Simulation summary

1. Au2InSb (space group Pm): DFT (r2SCAN) formation energy per atom -0.13 eV per atom
2. MgPd2Pt (space group P4/mmm): DFT (LDA) formation energy per atom -0.52 eV per atom
3. Sc4As3N (space group Pm-3m): DFT-PBEsol formation energy per atom -1.23 eV per atom
4. SrPbF6 (space group R-3): DFT-PBEsol formation energy per atom -2.69 eV per atom
5. Zn2SiO4 (space group I-42d): AM05 formation energy per atom -2.00 eV per atom; vs experiment: Zn2SiO4 (R-3): formation enthalpy = -1636.7 kJ/mol (298 K)
6. AlYLaZn (space group F-43m): DFT (LDA) formation energy per atom -0.33 eV per atom
7. InPd5 (space group R32): PET-OMat-S (machine-learned potential) formation energy per atom -0.30 eV per atom
8. Zn2HgBeMg2TeS5 (space group P1): PET-OMAD-S (machine-learned potential) formation energy per atom -0.86 eV per atom
9. Na2RbCs3Sb2 (space group P3m1): PET-OMAD-S (machine-learned potential) formation energy per atom -0.43 eV per atom
10. Cu2YMg2 (space group I4/mmm): hybrid DFT (HSE06) formation energy per atom -0.15 eV per atom
11. TiWMoSi6 (space group Fmm2): vdW-DF-cx (remark: doubtful: it includes the strain energy of another functional's geometry) formation energy per atom -0.47 eV per atom
12. Al3GaP3Sb (space group Amm2): hybrid DFT (HSE06) formation energy per atom -0.52 eV per atom
13. CdPt2Mg (space group I4/mmm): hybrid DFT (HSE06) formation energy per atom -0.73 eV per atom
14. Al4In2AgLi5Se12 (space group I-4): hybrid DFT (HSE06) formation energy per atom -1.08 eV per atom
15. Ca2La4Ge2ON (space group I4/mmm): DFT-PBEsol formation energy per atom -1.24 eV per atom
16. ZnMg3Ge2O8 (space group P-3m1): hybrid DFT (HSE06) (remark: doubtful: it includes the strain energy of another functional's geometry) formation energy per atom -2.19 eV per atom
17. PbSnZnBeAs4 (space group I-4): PET-OMat-S (machine-learned potential) formation energy per atom -0.11 eV per atom
18. TiMo2Pt (space group Ama2): optB88-vdW (remark: doubtful: it includes the strain energy of another functional's geometry) formation energy per atom -0.37 eV per atom
19. beta-SrCN2 (space group R-3m): PET-OMAD-S (machine-learned potential) formation energy per atom -0.91 eV per atom; vs experiment: SrCN2 (phase not stated): formation enthalpy = -72.5 kcal/mol (298 K)
20. Bi3SbO2S4 (space group Cm): DFT-PBEsol formation energy per atom -0.67 eV per atom
21. InAuBaGe2 (space group I-4m2): DFT-PBEsol formation energy per atom -0.45 eV per atom
22. CuNb2C (space group R-3m): DFT-PBEsol formation energy per atom -0.27 eV per atom
23. V2PbO6 (space group C2/m): vdW-DF2 formation energy per atom -2.46 eV per atom; vs experiment: V2PbO6 (Pnma): formation enthalpy = -1842 kJ/mol (room-temperature solution calorimetry)
24. AlLaOTe2 (space group Pca2_1): DFT (r2SCAN) formation energy per atom -1.86 eV per atom